Calculated properties

Crystal	Space group	System	Functional	Remark	Result	lab value
C6N4	P21/c	-	DD-RSH-CAM	-	computed DD-RSH-CAM direct–fundamental gap difference Eg,dir − Eg 0.05 eV	-
Sc2ZrAg	P4/mmm, no. 123	(102) surface	r2SCAN meta-GGA	-	surface energy per unit area 1.34 J m-2	-
CaMgSi	Pnma, no. 62	-	r2SCAN meta-GGA	-	volume per atom 22.7 A^3/atom	volume = 22.68 Å³/atom (100 K, diffraction)
Ba4Nb3O10	I4/mmm, no. 139	-	r2SCAN meta-GGA	-	theoretical density 6.54 g/cm3; energy above the convex hull of competing phases 0 meV/atom; atomization energy per atom 6.37 eV atom⁻¹; density of states at the Fermi level 0.26 per eV per atom	-
pyrochlore Y2Ti2O7	-	-	DFT (PBEsol)	-	computed band gap 2.86 eV	-
Dy5CoBi2	Pnma, no. 62	-	r2SCAN+rVV10	-	volume per atom 26.7 A^3/atom	-
Hg2ZnTe3	Cc	-	a search for surface states (r2SCAN+rVV10)	may differ on a face or cut of like energy	surface band gap (semilocal DFT) 0.21 eV	-
NdBiAl2O6	Imm2	-	HSE06 hybrid DFT	-	volume per atom 10.7 A^3/atom	-